DFT results

We ran QSGW with the vertex on trigonal NaLi2LaBi2 (space group P-3m1, No. 164) and found that its vertex-corrected QSGW band gap is 0.47 eV and its minimum vertical gap E_g,dir at the vertex-corrected QSGW level is 1.30 eV.
When chalcopyrite LiGaTe2 is calculated with QSGW with the vertex, the vertex-corrected QSGW band gap is 3.08 eV and the minimum vertical gap E_g,dir at the vertex-corrected QSGW level is 3.16 eV. Experiment gives it a band gap of 2.31 eV (chalcopyrite) and a band gap of 2.41 eV (chalcopyrite, single crystal, 298 K).
When monoclinic ScGa3N4 (space group Cm, No. 8) is calculated with QSGW with the vertex, the vertex-corrected QSGW band gap is 3.91 eV and the minimum vertical gap E_g,dir at the vertex-corrected QSGW level is 4.01 eV.
We ran QSGW with the vertex on tetragonal Zn2GeSe4 (space group I-42m, No. 121) and found that its vertex-corrected QSGW band gap is 3.14 eV and its minimum vertical gap E_g,dir at the vertex-corrected QSGW level is 3.14 eV.
We ran QSGW with the vertex on tetragonal Al2SiTe (space group I-42d, No. 122) and found that its vertex-corrected QSGW band gap is 1.82 eV and its minimum vertical gap E_g,dir at the vertex-corrected QSGW level is 1.82 eV.
When triclinic W3TeO12 (space group P1, No. 1) is calculated with QSGW with the vertex, the vertex-corrected QSGW band gap is 4.20 eV.
We ran QSGW with the vertex on monoclinic SrAgO2 (space group C2/m, No. 12) and found that its vertex-corrected QSGW band gap is 2.11 eV and its minimum vertical gap E_g,dir at the vertex-corrected QSGW level is 2.19 eV.
When monoclinic BaGa4O7 (space group C2/c, No. 15) is calculated with QSGW with the vertex, the vertex-corrected QSGW band gap is 6.34 eV and the minimum vertical gap E_g,dir at the vertex-corrected QSGW level is 6.37 eV.
We ran QSGW with the vertex on rhombohedral Zn2TeSe (space group R3m, No. 160) and found that its vertex-corrected QSGW band gap is 1.99 eV and its minimum vertical gap E_g,dir at the vertex-corrected QSGW level is 1.99 eV. In the lab, ZnSe0.5Te0.5 (alloy, F-43m) shows a band gap of 2.3 eV.
We ran QSGW with the vertex on chalcopyrite CdSiAs2 (space group I-42d, No. 122) and found that its vertex-corrected QSGW band gap is 1.53 eV and its minimum vertical gap E_g,dir at the vertex-corrected QSGW level is 1.53 eV. Experiment gives CdSiAs2 (I-42d) a band gap of 1.6 eV.
When ilmenite MgSnO3 is calculated with QSGW with the vertex, the vertex-corrected QSGW band gap is 6.02 eV and the minimum vertical gap E_g,dir at the vertex-corrected QSGW level is 6.24 eV. Experiment gives MgSnO3 (phase not stated) an optical gap of 3.38 eV (film, direct allowed, spray-deposited from 1:1 Mg:Sn solution, annealed at 500 C, Tauc plot).
When zinc-blende AgI is calculated with QSGW with the vertex, the vertex-corrected QSGW band gap is 3.12 eV and the minimum vertical gap E_g,dir at the vertex-corrected QSGW level is 3.12 eV. When it is measured, the band gap is 2.8 eV (zincblende).
We ran QSGW with the vertex on spinel Sn3N4 (space group Fd-3m, No. 227) and found that its vertex-corrected QSGW band gap is 1.99 eV and its minimum vertical gap E_g,dir at the vertex-corrected QSGW level is 2.01 eV. As measured, it has a band gap of 1.6 eV (γ, spinel, direct, approximate) and a band gap of 1.55 eV (γ, spinel).
When cubic Mg3HgTe4 (space group P-43m, No. 215) is calculated with QSGW with the vertex, the vertex-corrected QSGW band gap is 2.52 eV and the minimum vertical gap E_g,dir at the vertex-corrected QSGW level is 2.52 eV.
When rhombohedral Li2HfTeO6 (space group R3, No. 146) is calculated with QSGW with the vertex, the vertex-corrected QSGW band gap is 6.59 eV and the minimum vertical gap E_g,dir at the vertex-corrected QSGW level is 6.96 eV. In experiments on it, the band gap is 3.98 eV (powder).
We ran QSGW with the vertex on Mg3ZnTe4 (space group P-43m) and found that its vertex-corrected QSGW band gap is 3.46 eV and its minimum vertical gap E_g,dir at the vertex-corrected QSGW level is 3.46 eV.